BaPbSn2F8, sheet, -1.5% biaxial strain in its plane by PBE+D3(BJ) -> ionization potential 6.03 eV
SnGeSeTe [Pmm2, orthorhombic] by DFT-PBEsol -> lowest optical phonon at the zone centre (negative if imaginary) 32.41 cm⁻¹
alpha-PbO2-type SnO2 [Pbcn] by r²SCAN+rVV10 -> electron effective mass 0.21 m_e [observed: SnO2 (rutile, P42/mnm): electron mass = 0.24 m_e]
actinium(III) chloride [P6_3/m, hexagonal] by rev-vdW-DF2 -> electron effective mass 0.90 m_e
ilmenite-type lithium metatantalate by revPBE -> formation energy -2.52 eV/atom [observed: LiTaO3 (rhombohedral, R3c): formation enthalpy = -1416 kJ/mol (powder, 298 K, oxide melt solution calorimetry with thermochemical cycle)]
tantalum monoarsenide [I4_1md, tetragonal], (001) biaxial strain, ε = +1.6% by DFT-PBEsol -> lattice constant a 3.487 Å, lattice constant c 11.42 Å, density 12.24 g/cm³, mean distance to the nearest neighbour 2.606 Å, shortest distance from As to its first shell of neighbours 2.606 Å, longest distance from As to its first shell of neighbours 2.632 Å [observed: unstrained TaAs (NbAs type, I41md): a = 3.437, c = 11.656 Å]
SnGeSi [Cm, monoclinic], (001) biaxial strain, ε = +1.6% by DFT-PBE -> theoretical band gap 0.00 eV
VNiLiF6 [P4_2nm, tetragonal] by PBE+U -> largest spin moment on one atom 1.890 μB
Co2OS [P3m1, trigonal] by MACE-MPA-0 (machine-learned potential) (remark: doubtful: it relaxed to a cell whose proportions differ from the given one's by over 8%) -> lowest optical phonon at the zone centre (negative if imaginary) 85.91 cm⁻¹
MgPb2S2Se [Imm2], +1% biaxial strain in the (100) plane by DFT-PBE -> longest distance from Pb to its first shell of neighbours 3.174 Å, strain normal to the (100) plane -0.651 %
VNbTaN3 [P-6m2, hexagonal], ordered, space group P-6m2, 0% unlike pairs by revPBE (remark: doubtful: it includes the strain energy of another functional's geometry) -> formation energy -1.16 eV/atom
AgAu2Sn [F-43m] by DFT-PBEsol -> lowest optical phonon at the zone centre (negative if imaginary) 83.91 cm⁻¹
MgCdZn2Se4 [Pm] by rSCAN (remark: doubtful: it includes the strain energy of another functional's geometry) -> formation energy -0.95 eV/atom
vanadia [I4/mmm, tetragonal] by MS2 -> density of states within about 0.2 eV of the Fermi level 0.257 states/eV per atom
scandium orthoniobate [P-4m2, tetragonal], P = 8 GPa by DFT (LDA) (remark: doubtful) -> electron effective mass 0.58 m_e
Ga5InAs3P3 [P3m1, trigonal] by DFT-r2SCAN -> electron effective mass 0.18 m_e
NbVO4 [Cmmm, orthorhombic], P = 4 GPa by DFT-PBE -> magnetic moment 0.31 μB/atom
PbCu2PAs [P4mm, tetragonal], P = 8 GPa by DFT-PBE -> change in volume -10.55 %
Hf2CS2 [I4/mmm] by rVV10 -> theoretical band gap 0.00 eV
WMo3S6Se2 [Cm], at 3 GPa by DFT (LDA) -> hole mass (harmonic mean over directions) 0.646 m_e
In2GaN3 [P3m1, trigonal] by DFT-r2SCAN -> theoretical smallest direct gap 0.357 eV
Zr2Au2Rb2PN3 [Fmm2, orthorhombic] by DFT-PBEsol -> volume 24.9 Å³/atom
SnHfZrPb3O9 [Pm, monoclinic] by revPBE -> hole mass (harmonic mean over directions) 0.796 m_e
ZrSnSr2O6 [Amm2, orthorhombic], P = 8 GPa by DFT-PBE -> electron effective mass 0.33 m_e
CuCo [P-6m2, hexagonal] by PET-OMat-S (machine-learned potential) -> shear modulus (Hill average) 65.52 GPa, Young's modulus (Hill average) 174.3 GPa, elastic constant C11 290.4 GPa, elastic constant C12 158.8 GPa, elastic constant C13 88.57 GPa, elastic constant C33 294.9 GPa
CoBaF4 [Cmc2_1, orthorhombic], (001) biaxial strain, ε = +1% by DFT-r2SCAN -> largest spin moment on one atom 2.768 μB, energy relative to the unstrained cell 0.602 meV/atom, mean in-plane stress, positive in tension 0.892 GPa [observed: unstrained CoBaF4 (Cmc21): ordered moment = 3.4 μB (for Co, 4.7 K)]
TaHf4C5 [I4/mmm, tetragonal] by DFT-PBEsol -> density 13.27 g/cm³, mean distance to the nearest neighbour 2.260 Å, lattice constant a 3.236 Å, lattice constant c 22.83 Å, mean distance from the Hf site to its 6 nearest neighbours 2.292 Å
MnCu3KS4 [P-43m, cubic], (001) biaxial strain, ε = +0.75% by DFT-PBEsol -> density 3.724 g/cm³, mean distance to the nearest neighbour 2.300 Å, shortest distance from Mn to its first shell of neighbours 2.158 Å, longest distance from Mn to its first shell of neighbours 2.158 Å, strain normal to the (001) plane -1.212 %
Ag2Cu3NiSn2 [Pm] by MACE-MPA-0 (machine-learned potential) -> bulk modulus 93 GPa
Ge5C7 [P3m1, trigonal], P = 1 GPa by GFN1-xTB (tight binding) -> volume 11.5 Å³/atom
Li4AgAlSn2 [C2/m] by DFT-PBE (remark: doubtful: it includes the strain energy of another functional's geometry) -> formation energy -0.25 eV/atom
AlGaInAs3 [Imm2, orthorhombic], (100) plane strained biaxially by +3%, remaining dimensions unchanged by DFT-PBE -> theoretical band gap 0.00 eV